DFT results

Nickel substituting for cobalt in rhombohedral Nb2MnCoSb2 (R3m, #160) (1 in 4) was studied in PW91 (remark: doubtful: it includes the strain energy of another functional's geometry), where its ΔE_sub equals 0.77 eV.
Within GFN1-xTB (tight binding), cubic ordered Si0.125Ge0.875 (P-43m, #215) is found to have a VRH shear modulus G of 35.04 GPa, a VRH Young's modulus of 89.92 GPa, a ΔE_mix vs. Fd-3m Si and Fd-3m Ge of -18.92 meV/atom, a Poisson's ratio (Voigt–Reuss–Hill average) of 0.283, a Vickers hardness (empirical model) of 5.291 GPa and a longitudinal wave velocity of the polycrystalline aggregate of 5.000 km/s.
BN (F-43m) was studied in DFT (LDA), where its average ε∞ equals 4.542, its long-wavelength refractive index n∞ averaged over polarisation directions equals 2.131 and its linear birefringence (e-ray index minus o-ray index) equals 0.000. In experiments on it, the electronic permittivity is 4.46 (zincblende, 300 K) and the refractive index is 2.117 (cubic (zincblende), at 589 nm, 300 K). In experiments on BN (hexagonal layered (hBN), P63/mmc), the size of the birefringence is 0.9 (single crystal, at 250 nm, optically negative, imaging spectroscopic ellipsometry).
Within DFT (PBE), Bi4AsTe4I (C2/m) is found to have a closest atom–atom distance of 3.032 angstrom.
Within DFT (PBEsol), selenium substituting for bromine in orthorhombic Cs3Rb3Cl3IBr2 (Cmm2, #35) (1 in 6) is found to have a total spin magnetic moment of the cell of 1 Bohr magnetons.
the (010) orthorhombic TiSi surface (Cmmm, #65) (12.6 Å film) was studied in WC, where its DOS near EF (about ±0.2 eV) equals 0.687 states/eV per atom.
trigonal InAl5As6 (P-3m1, #164) was studied in MACE-MPA-0 (machine-learned potential), where its formation enthalpy equals -0.19 eV/atom.
the (111) cubic In surface (Im-3m, #229) (6.6 Å film) was studied in WC (remark: doubtful: it includes the strain energy of another functional's geometry), where its surface formation energy equals 0.47 J/m^2. Experimentally, In (I4/mmm) has a mean surface energy of 0.63 J/m² (generally measured just below the melting point).
Within HSE06@PBE, rhombohedral BiSbSeTe2 (R3m, #160) (remark: doubtful: the gap is so narrow that the bands may be crossed or inverted) is found to have a calculated lowest direct bandgap of 0.044 eV.
Within DFT (PBEsol), monoclinic In4AlGaAs6 (Cm, #8) is found to have a Ga–neighbour distance averaged over the 4 closest atoms of 2.481 angstrom and an Al–neighbour distance averaged over the 4 closest atoms of 2.474 angstrom.
Tantalum substituting for niobium in cubic NbO (Pm-3m, #221) (1 in 12) was studied in DFT (r2SCAN), where its ΔE_sub equals 0.14 eV.
Within DFT (r2SCAN), tetragonal ordered Al0.5Ga0.5P (P-4m2, #115) is found to have a crystallographic density Dx of 3.229 g/cc, an average distance from each atom to its closest neighbor of 2.365 angstrom, an Al–neighbour distance averaged over the 4 closest atoms of 2.365 angstrom and a Ga–neighbour distance averaged over the 4 closest atoms of 2.368 angstrom.
An atomically thin sheet of α-SnO (P4/nmm, #129) (3 layers) was studied in PBE+D3(BJ), where its cleavage energy Ecl equals 0.58 J/m^2.
the (010) orthorhombic Nb2O5 surface (Pmmn, #59) (19.5 Å film) was studied in DFT (PBEsol), where its electron affinity equals 4.71 eV. In the lab, Nb2O5 (phase not stated) shows an electron affinity of 4.33 eV.
orthorhombic ordered Sn0.375Ge0.375Si0.25 (Fmm2, #42) was studied in DFT (PBEsol), where its formation enthalpy equals 0.08 eV/atom.
Within PW91, the (0001) surface of trigonal Te (P3221) (10.0 Å film) is found to have an E_vac − EF of 4.51 eV. In experiments on Te (P3121), the work function is 4.73 eV (thermal work function).
Within DFT (PBE), trigonal CdZnSSe (P3m1, #156) (under +1% of biaxial strain in the (0001) plane (on the ordered crystal's own axes)) is found to have a calculated widest gap in the density of states around EF of 1.068 eV and a calculated energy gap between occupied and unoccupied states of 1.068 eV. When Cd0.5Zn0.5S0.5Se0.5 (wurtzite, P63mc) is measured, the band gap is 2.43 eV (film, 300 K, optical transmission).
the (11-20) rhombohedral ordered Ga0.5Al0.5N surface (R3m, #160) (9.5 Å film) was studied in DFT (PBE), where its surface formation energy equals 1.95 J/m^2.
Neutral aluminum on the scandium site in rhombohedral ordered Sc0.5Al0.5N (R-3m, #166) (under +2% of biaxial strain in the (0001) plane ({111} on the underlying cubic axes), 32-atom cell) was studied in hybrid DFT (HSE06), where its calculated widest gap in the density of states around EF equals 1.813 eV and its calculated energy gap between occupied and unoccupied states equals 1.813 eV.
the (010) monoclinic Ga2Te3 surface (Cc, #9) (12.9 Å film) was studied in DFT (PBE), where its average distance from each atom to its closest neighbor equals 2.615 angstrom, its film thickness measured between the outermost atomic centers equals 11.22 angstrom and its closest atom–atom distance equals 2.556 angstrom.
Within DFT (r2SCAN), a neutral nitrogen self-interstitial in tetragonal YScN2 (P4/mmm, #123) (32-atom cell) is found to have a total spin magnetic moment of the cell of 1 Bohr magnetons and a largest single-site spin moment (m_max) of 0.178 Bohr magnetons.
A neutral aluminum vacancy (site 1 of 2) in tetragonal InGaAl2N4 (I-4, #82) (32-atom cell) was studied in DFT (PBE), where its mean outward displacement of first-shell atoms from the defect site equals 0.243 angstrom and its largest displacement of a host atom equals 0.245 angstrom.
BeTiB (P-6m2) was studied in DFT (LDA), where its DOS near EF (about ±0.4 eV) equals 0.436 states/eV per atom.
A neutral bromine vacancy in trigonal ordered PbBr0.5I1.5 (P3m1, #156) (24-atom cell) was studied in PBE+D3, where its total spin magnetic moment of the cell equals 1 Bohr magnetons and its largest single-site spin moment (m_max) equals 0.305 Bohr magnetons.